| crystal | symmetry | functional | remark | result | experimental value |
|---|---|---|---|---|---|
| Sb₄SSe₃Te₂ | R3m | rVV10 | doubtful: the gap is so narrow that the bands may be inverted | m_h* (harmonic average over directions) 0.634 m0 | - |
| MgZnS2 | Pmc21 | PBEsol | - | lowest zone-centre optic mode frequency (negative when imaginary) 63.40 cm^-1; average high-frequency dielectric constant 5.004; static refractive index n(0) averaged over directions 2.237 | - |
| Y2Zr2Zn3Cd | I4mm | PBEsol | - | density of states N(E) averaged over approximately E_F ± 0.4 eV 0.808 states/eV per atom; polycrystalline shear modulus in the Voigt-Reuss-Hill approximation 33.77 GPa; isotropic Young's modulus in the Voigt–Reuss–Hill (VRH) scheme 89.58 GPa; maximum phonon frequency at Γ (simulation cell) 203.5 cm^-1; mixing energy relative to YZrZn₂ and YZrCd₂ in the P4/mmm structure 15.37 meV atom⁻¹; Voigt-Reuss-Hill Poisson ratio ν_VRH 0.327 | - |
| rhombohedral BiFeO₃ | - | MACE-MPA-0 (machine-learned potential) | - | mean atomic volume 13.1 Å^3/atom | volume = 12.47 Å³/atom (295 K, diffraction) |